Simulation summary

Task: estimate the PBE result for tetragonal rutile tin dioxide.
Answer: computed smallest direct gap 0.784 eV
In experiments on it, the band gap is 3.62 eV (300 K).

Task: estimate the mBJ result for α-germanium telluride ((0001) biaxial strain, ε = +2.4%).
Answer: computed smallest direct gap 0.847 eV

Q: What does HSE06@PBE give for wurtzite zinc sulphide (#186) (+0.5% uniaxial deformation along [0001])?
A: The computed smallest direct gap is 3.454 eV.
As measured, unstrained ZnS (2H, P63mc) has a band gap of 3.91 eV (2 K, gap at Gamma).

Task: estimate the GLLB-SC result for Be1 Se1 Te1 Zn1 (#160) (+3% uniaxial deformation along [0001], cell otherwise fixed).
Answer: computed smallest direct gap 2.197 eV

Q: What does PBE give for ScGaN2 (R-3m) (on the lattice of ScInN2)?
A: The computed smallest direct gap is 1.807 eV.

Q: What does HSE06@PBE give for rock salt calcium selenide (#225) ((001) biaxial strain, ε = +2%)?
A: The computed smallest direct gap is 4.111 eV.
Measurements on unstrained CaSe (Fm-3m) find a smallest direct gap of 4.9 eV.

Task: estimate the PBEsol result for cesium auride (#221).
Answer: computed smallest direct gap 1.300 eV

Q: What does GW (G0W0 from LDA) give for Al2 In1 P3 (#156)?
A: The computed smallest direct gap is 2.558 eV.